DFT results

MgRu$_{30}$Zn$_{4}$Si [P-1] | r2SCAN | V/N 13.7 Å³ per atom
RuInGa$_{2}$ [P4$_{2}$/mnm] | r2SCAN+rVV10 | V/N 18.7 Å³ per atom
BeB$_{12}$H$_{10}$ [C2/c] | r2SCAN | V/N 9.1 Å³ per atom
NiIrSn3 [Pnma] | r2SCAN | V/N 19.8 Å³ per atom
Nb$_{11}$MnSi$_{24}$ [C222] | PBEsol | V/N 14.2 Å³ per atom
NaTa$_{4}$Ni$_{20}$Cu$_{4}$Te$_{4}$ [I4/mmm] | r2SCAN+rVV10 | V/N 14.0 Å³ per atom
Mn$_{2}$FeOs$_{5}$ [Amm2] | r2SCAN | V/N 13.4 Å³ per atom
TiNbMo [I4mm] | r2SCAN | V/N 16.7 Å³ per atom
Sr$_{2}$Hf$_{3}$Te$_{2}$ [I4/mmm] | r2SCAN | V/N 29.7 Å³ per atom
Cu$_{12}$Hg$_{5}$BeSn$_{6}$Se$_{18}$S$_{6}$ [P1] | r2SCANh | V/N 23.2 Å³ per atom
Ga$_{13}$As$_{5}$O$_{32}$ [P-1] | r2SCAN+rVV10 | V/N 10.0 Å³ per atom
GaHf$_{2}$AsS$_{2}$ [P-4m2] | r2SCAN | V/N 17.3 Å³ per atom
CuMoO$_{3}$ [P-1] | r2SCAN+U | V/N 11.4 Å³ per atom
CuUO$_{3}$Cl [Imma] | r2SCAN+rVV10 | V/N 17.8 Å³ per atom
Th$_{2}$InSb [R-3m] | r2SCAN+rVV10 | V/N 32.4 Å³ per atom
BaHgO$_{2}$ [P6$_{3}$/mcm] | HSE06 | V/N 21.9 Å³ per atom; vs experiment: BaHgO2 (P6322): volume 20.59 Å³/atom (diffraction)